Simulation summary

hexagonal ZrSiC₂ (space group #186) / GGA-PBEsol / mean atomic volume 13.2 Å3/atom
trigonal TaW₂Mo₂C₅ (space group #156), at 6 GPa / GGA-PBE / mean atomic volume 10.5 Å3/atom
orthorhombic CuTlAl (space group #69) / GGA-PBE / mean atomic volume 20.9 Å3/atom
orthorhombic MgSnO₂ (space group #25), Pmm2-type order, 67% pairs of dissimilar atoms / MACE-MPA-0+D3(BJ) (machine-learned potential) (remark: doubtful: it relaxed to a cell whose proportions differ from the given one's by over 8%) / mean atomic volume 16.1 Å3/atom
hexagonal ordered Ta₀.₅Nb₀.₅C (space group #187) / MACE-MPA-0 (machine-learned potential) / mean atomic volume 13.1 Å3/atom
YTaO4 (space group P-4m2) / GGA-PBE / mean atomic volume 11.6 Å3/atom [experiment: YTaO4 (P2/c): volume = 12.21 Å³/atom (diffraction)]
rhombohedral Sb / MACE-MPA-0 (machine-learned potential) (remark: doubtful: it relaxed to a cell whose proportions differ from the given one's by over 8%) / mean atomic volume 32.4 Å3/atom [experiment: volume = 29.99 Å³/atom (78 K, diffraction)]
trigonal Mg₂Zn₂S₃Se (space group #156) / GGA-PBEsol / mean atomic volume 21.7 Å3/atom